Calculated properties

r2SCAN predicts that Sr2GdBiO6 (P21/c) has a theoretical density of 7.00 g/cm^3 and an atomization energy per atom of 5.32 eV/atom.
r2SCAN gives CaRuGe (P4/nmm) an average volume per atom of 20.6 Å³/atom.
r2SCAN+rVV10 predicts that AgF2 (Cmce) has a largest altermagnetic splitting between spin-up and spin-down bands of 0.17 eV, a mean altermagnetic spin-splitting energy ⟨ΔE⟩ of 0.041 eV and an altermagnetic (AM) stabilisation energy ΔE = min(E$_{non}$-AM) − min(E$_{AM}$) of 0.7 meV per magnetic atom.
PBE predicts that Sr$_3$Ir$_4$Zn$_8$ (I4/mmm, No. 139) has a theoretical density of 8.50 g/cm^3, a signed distance to the hull of all other phases (positive above) of -23 meV atom⁻¹, an atomization energy per atom of 3.13 eV/atom and a D(E$_F$) of 0.37 per eV per atom.
r2SCAN predicts that FeMoO4 (I41/a) has an average volume per atom of 10.9 Å³/atom.
r2SCAN+U predicts that NaMnVO$_4$ (C2/c, No. 15) has a magnetic moment per atom of 0.00 μB/atom.
Experiment gives SiS2 (I-42d) a volume of 21.34 Å³/atom (diffraction). HSE06+D3 gives SiS$_2$ (P2$_1$/c, No. 14) an average volume per atom of 21.9 Å³/atom.
mBJ gives Cs$_3$Au$_3$As$_2$ (R$\bar{3}$m, No. 166) a calculated E$_g$^dir − E$_g$ (mBJ) of 0.05 eV.
r2SCAN gives Na$_6$Fe$_4$O$_9$ (C2, No. 5) a theoretical density of 3.41 g/cm^3, a signed distance to the hull of all other phases (positive above) of 13 meV atom⁻¹ and an atomization energy per atom of 4.40 eV/atom.
r2SCAN gives Th$_2$CdAl$_3$ (P6/mmm, No. 191) a K$_0$ of 82 GPa.
r2SCAN with independent particles and HSE06's gap gives ilmenite-type CuVO$_3$ (R$\bar{3}$, No. 148) (gap: HSE06, wavelength: 589, thickness: 500) an IPA optical dielectric constant of 14.00.
r2SCAN predicts that CsIn$_5$Te$_8$ (I$\bar{4}$, No. 82) has an average volume per atom of 47.7 Å³/atom.
r2SCAN+rVV10 gives LuCuS$_2$ (Pnma, No. 62) a formation enthalpy of -1.56 eV/atom.
HSE06 predicts that tetragonal Ruddlesden-Popper Sr$_3$Hf$_2$O$_7$ has a calculated direct gap E$_g$^dir of 5.49 eV, a theoretical density of 6.89 g/cm^3 and a signed distance to the hull of all other phases (positive above) of 27 meV atom⁻¹.
r2SCAN predicts that NaIrSbO6 (P2/c) has a formation enthalpy of -1.23 eV/atom.
the learned potential PET-MAD, at its own relaxed structure and not DFT's predicts that GaOF (Pmmn, No. 59) has a relaxed volume (MLIP only) of 11.06 Å³/atom, a MLIP formation energy of the MLIP-relaxed structure of -2.394 eV/atom and a MLIP E$_{hull}$ (MLIP-relaxed structure) of 60 meV atom⁻¹.
r2SCAN+rVV10 gives NHCl (Cm, No. 8) a theoretical density of 1.63 g/cm^3, a signed distance to the hull of all other phases (positive above) of 329 meV atom⁻¹ and an atomization energy per atom of 2.92 eV/atom.
PBE predicts that Pd$_5$Pt$_4$Pb (Cmmm, No. 65) has a signed distance to the hull of all other phases (positive above) of 32 meV atom⁻¹.
r2SCAN gives Mg$_2$SiS$_4$ (Fd$\bar{3}$m, No. 227) a magnetic moment per atom of 0.00 μB/atom.
r2SCAN gives LiIrP$_2$ (P6$_3$/mmc, No. 194) a theoretical density of 7.85 g/cm^3, a signed distance to the hull of all other phases (positive above) of 211 meV atom⁻¹ and an atomization energy per atom of 4.51 eV/atom.
Measurements on Y2Se3 (Fddd) find a density of 5.13 g/cm³. r2SCAN+rVV10 gives Y2Se3 (Fddd) a theoretical density of 4.82 g/cm^3, a signed distance to the hull of all other phases (positive above) of -69 meV atom⁻¹ and an atomization energy per atom of 5.55 eV/atom.
PBE predicts that Eu(OH)Cl (P3m1, No. 156) has a theoretical density of 4.48 g/cm^3, a signed distance to the hull of all other phases (positive above) of 30 meV atom⁻¹ and an atomization energy per atom of 4.24 eV/atom.
r2SCAN gives K$_6$Pb (R$\bar{3}$, No. 148) an average volume per atom of 67.8 Å³/atom.
r2SCAN predicts that K$_2$BeS$_2$ (P2$_1$/c, No. 14) has an average volume per atom of 24.6 Å³/atom.
r2SCAN+rVV10 predicts that FeOCl·H2O (Aem2) has a lowest energy among non-FM spin configurations, referenced to FM of -459 meV per magnetic atom.
r2SCAN+U predicts that SrCrSi$_2$O$_6$ (P4/m, No. 83) has a theoretical density of 3.43 g/cm^3.
r2SCAN predicts that Mn$_3$Rh$_4$Te (R$\bar{3}$m, No. 166) has an average volume per atom of 14.9 Å³/atom.
optB86b-vdW predicts that Si2HBr (P3m1) has a formation enthalpy of -0.18 eV/atom.
In experiments on LiFe2F6 (P42nm), the volume is 11.34 Å³/atom (diffraction). r2SCAN gives LiFe$_2$F$_6$ (P321, No. 150) an average volume per atom of 11.1 Å³/atom.
r2SCAN+U+rVV10 predicts that Tl2CrBr4 (P4/mmm) has a calculated energy gap of 2.18 eV.
r2SCAN+rVV10 predicts that As$_4$O$_9$F$_2$ (I4/m, No. 87) has an average volume per atom of 13.3 Å³/atom.
PBE predicts that YZr$_3$S$_6$ (P6$_3$22, No. 182) has a magnetic moment per atom of 0.21 μB/atom.